DFT results

crystal; space group; case; experimental value; method; remark; result
tetragonal IrFeLaSi2; #119; -; -; MACE-MPA-0 (machine-learned potential); -; "Hill-averaged shear modulus GH 80.14 GPa; Hill-averaged Young's modulus 200.1 GPa; stiffness matrix element C11 246.6 GPa; stiffness matrix element C12 80.17 GPa; stiffness matrix element C13 86.69 GPa; stiffness matrix element C33 198.6 GPa"
Mg3Cu3P4; P-43m; -; -; PET-OMat-S (machine-learned potential); -; "Hill-averaged shear modulus GH 23.59 GPa; Hill-averaged Young's modulus 64.05 GPa; stiffness matrix element C11 107.3 GPa; stiffness matrix element C12 58.84 GPa; stiffness matrix element C44 23.16 GPa; Poisson's ratio νH in the Hill approximation 0.358"
hexagonal Ga2O3; #194; -; "Ga2O3 (C2/m): shear modulus = 79.9 GPa (single crystal, resonant ultrasound spectroscopy); Ga2O3 (β, C2/m): Young's modulus = 228 GPa (298 K, Voigt average of measured single-crystal stiffnesses)"; PBEsol; -; "Hill-averaged shear modulus GH 79.43 GPa; Hill-averaged Young's modulus 210.8 GPa; stiffness matrix element C11 319.7 GPa; stiffness matrix element C12 214.6 GPa; stiffness matrix element C13 110.4 GPa"
tetragonal InCo2MnN; #123; -; -; MACE-MPA-0 (machine-learned potential); -; "Hill-averaged shear modulus GH 84.48 GPa; Hill-averaged Young's modulus 218.2 GPa; stiffness matrix element C11 296.4 GPa; stiffness matrix element C12 139.5 GPa; stiffness matrix element C13 102.2 GPa; stiffness matrix element C33 292.6 GPa"
tetragonal Al2GeTe; #122; at a pressure of 4 GPa; -; PBEsol; -; "Hill-averaged shear modulus GH 28.70 GPa; Hill-averaged Young's modulus 75.88 GPa; stiffness matrix element C11 94.73 GPa; stiffness matrix element C12 59.27 GPa; stiffness matrix element C13 57.99 GPa"
cubic MnRbCl3; -; -; -; MACE-MPA-0 (machine-learned potential); -; "Hill-averaged shear modulus GH 19.01 GPa; Hill-averaged Young's modulus 49.24 GPa; Poisson's ratio νH in the Hill approximation 0.295; polycrystalline longitudinal sound velocity 4.582 km/s; transverse elastic wave velocity in the polycrystal 2.471 km/s; Debye characteristic temperature from elastic data 276.1 K"
TiMnFe2Ir2Al2; Fmm2; -; -; PET-OMat-S (machine-learned potential); -; "Hill-averaged shear modulus GH 105.4 GPa; Hill-averaged Young's modulus 268.6 GPa; frequency of the highest optical mode at Γ in the computed cell 386.3 1/cm; total energy with respect to the P-4m2 configuration with 100% unlike-atom pairs 33.59 meV/atom; Poisson's ratio νH in the Hill approximation 0.274; polycrystalline longitudinal sound velocity 5.700 km/s"
orthorhombic Cu3Co; #59; -; -; EAM (force field); not the ground state; "Hill-averaged shear modulus GH 52.96 GPa; Hill-averaged Young's modulus 140.2 GPa; Poisson's ratio νH in the Hill approximation 0.323; polycrystalline longitudinal sound velocity 4.797 km/s; transverse elastic wave velocity in the polycrystal 2.451 km/s; Debye characteristic temperature from elastic data 359.6 K"
monoclinic Cu3AsS4; #7; -; Cu3AsS4 (phase not stated): shear modulus = 47.5 GPa (298 K, ultrasound), Young's modulus = 132 GPa (298 K), longitudinal speed of sound = 5.5 km/s (298 K, ultrasound); PET-OMat-S (machine-learned potential); -; "Hill-averaged shear modulus GH 18.80 GPa; Hill-averaged Young's modulus 50.77 GPa; frequency of the highest optical mode at Γ in the computed cell 323.8 1/cm; ΔE vs. I-42m order 49.02 meV/atom; Poisson's ratio νH in the Hill approximation 0.350; polycrystalline longitudinal sound velocity 4.306 km/s"
MgHg3S2Se2; Fmm2; -; -; PET-OMat-S (machine-learned potential); -; "Hill-averaged shear modulus GH 15.89 GPa; Hill-averaged Young's modulus 42.77 GPa; Poisson's ratio νH in the Hill approximation 0.346; polycrystalline longitudinal sound velocity 3.262 km/s; transverse elastic wave velocity in the polycrystal 1.584 km/s; Debye characteristic temperature from elastic data 174.9 K"
orthorhombic MgRb2IBr3; #71; -; -; PET-MAD-S 1.6+D3(BJ) (machine-learned potential); -; "Hill-averaged shear modulus GH 8.49 GPa; Hill-averaged Young's modulus 22.01 GPa; Poisson's ratio νH in the Hill approximation 0.296; polycrystalline longitudinal sound velocity 2.842 km/s; transverse elastic wave velocity in the polycrystal 1.529 km/s; Debye characteristic temperature from elastic data 152.9 K"
tetragonal SnCoAg2S4; #82; -; -; PET-OMat-S (machine-learned potential); -; "Hill-averaged shear modulus GH 19.47 GPa; Hill-averaged Young's modulus 52.88 GPa; frequency of the highest optical mode at Γ in the computed cell 327.5 1/cm; Poisson's ratio νH in the Hill approximation 0.358; polycrystalline longitudinal sound velocity 4.314 km/s; transverse elastic wave velocity in the polycrystal 2.029 km/s"